Computed values

r2SCAN gives InBAlAs3 (Cm, monoclinic) a directionally averaged hole effective mass (harmonic mean) of 0.165 m₀.
LDA gives Co2Ni2GeSi3 (Pm) a computed band gap of 0.00 eV.
PBEsol gives Sc2InGaO6 (P-3m1, trigonal) an a-axis length of 3.360 angstrom, a unit cell dimension c of 12.38 angstrom, a crystallographic density D_x of 5.082 g cm⁻³, an average distance from each atom to its closest neighbor of 2.057 angstrom, a shortest center-to-vertex distance in the O coordination polyhedron of 1.940 angstrom and a distance from O to its farthest first-shell neighbor of 2.210 angstrom.
PBEsol gives zinc telluride (ZnTe) (P63mc, hexagonal) (uniaxial [11-20] strain of +1.5%) an average transverse strain of -0.425 %.
PBEsol gives orthorhombic BTO (uniaxial [001] strain of -0.75%) an atomic volume of 12.8 Å³ per atom. In the lab, unstrained BaTiO3 (Amm2) shows a volume of 12.87 Å³/atom (diffraction).
LAK predicts that a two-dimensional (2D) nanosheet of ZrSn2S6 (using the TiSn2S6 cell parameters) has an electron affinity (EA) of 5.47 eV.
r2SCAN predicts that Hf3ZrO8 (P-4m2) (-1% biaxial strain in the (100) plane) has a unit cell dimension c of 10.27 angstrom, a crystallographic density D_x of 9.588 g cm⁻³, an average distance from each atom to its closest neighbor of 2.057 angstrom, a shortest center-to-vertex distance in the O coordination polyhedron of 2.048 angstrom, a distance from O to its farthest first-shell neighbor of 2.078 angstrom and a strain perpendicular to the (100) plane of 0.793 %.
PBEsol predicts that ScInAl2O6 (R3, rhombohedral) (-1% isotropic strain within the (11-20) plane) has an a-axis length of 5.076 angstrom, a unit cell dimension c of 13.13 angstrom, a crystallographic density D_x of 5.223 g cm⁻³, an average distance from each atom to its closest neighbor of 1.915 angstrom, a shortest center-to-vertex distance in the Sc coordination polyhedron of 2.045 angstrom and a distance from Sc to its farthest first-shell neighbor of 2.200 angstrom.
PET-OMat-S (machine-learned potential) gives AuCdSi8 (Cmmm, orthorhombic) (remark: doubtful: it relaxed to a cell whose proportions differ from the given one's by over 8%) a formation energy from the elements of 0.23 eV/atom.
PBE gives KHg2 (Imma, orthorhombic) (uniaxial [100] strain of +2.4%) (remark: doubtful) an atomic volume of 34.7 Å³ per atom. Experiment gives unstrained KHg2 (Imma) a volume of 30.55 Å³/atom (diffraction).
LDA (VWN) predicts that ZrNbN2 (P-3m1, trigonal) (remark: doubtful: it includes the strain energy of another functional's geometry) has a relative energy vs. P3m1 ordering of 6.049 meV atom⁻¹.
PET-OMat-S (machine-learned potential) gives SnSi5 (P3m1, trigonal) (using the GeSi5 cell parameters) an arithmetic mean of the Voigt and Reuss shear moduli of 46.07 GPa, an E_VRH of 120.2 GPa, a C11 of 167.0 GPa, a C12 of 69.15 GPa, a C13 of 64.95 GPa and a C33 of 190.6 GPa.